r²SCAN+U, Reuss's bound at 300 K gives CuCrO2 [R-3m] a Reuss bound on the bulk modulus at room temperature calculated with r²SCAN+U of 153.7 GPa. Experiment gives it a bulk modulus of 156.7 GPa (powder, high-pressure X-ray diffraction). r²SCAN+U, Reuss's bound at 300 K gives Mo2O3 [R-3c, #167] a Reuss bound on the bulk modulus at room temperature calculated with r²SCAN+U of 191.3 GPa. r²SCAN+U, Reuss's bound at 300 K gives CaLaCrTiO6 [Pc, #7] a Reuss bound on the bulk modulus at room temperature calculated with r²SCAN+U of 182.9 GPa. r²SCAN+U+rVV10, Reuss's bound at 300 K gives spinel MnFe2O4 [Fd-3m] a Reuss bound on the bulk modulus at room temperature calculated with r²SCAN+U of 170.6 GPa. Experimentally, it has a bulk modulus of 185 GPa (spinel).